InGaAlN3 (Cm), [001]–[010] shear strain: +3.38%; DFT (PBE); calculated band gap: 0.94 eV
Ta2S5 (I4/mmm); optB88-vdW; calculated band gap: 0.00 eV
ordered AlP0.5Sb0.5 (R3m); HSE06@PBE; calculated band gap: 0.96 eV
Cu2GaN2I (I-4m2); DFT (PBEsol); calculated band gap: 0.00 eV
ordered Hg0.8Mg0.2Se0.2Te0.8 (I-4); r2SCANh; calculated band gap: 0.50 eV
cation-ordered wurtzite Zn3WN4; PBE0@PBE; calculated band gap: 4.62 eV [experiment: band gap = 4.0 eV (powder, diffuse reflectance)]
indium (Im-3m); AM05; calculated band gap: 0.00 eV [experiment: In (I4/mmm): band gap = 0 eV (a metal, no gap)]
Ba3IrMn2O9 (R3m), -1.5% biaxial strain in the (0001) plane; RPBE; calculated band gap: 0.00 eV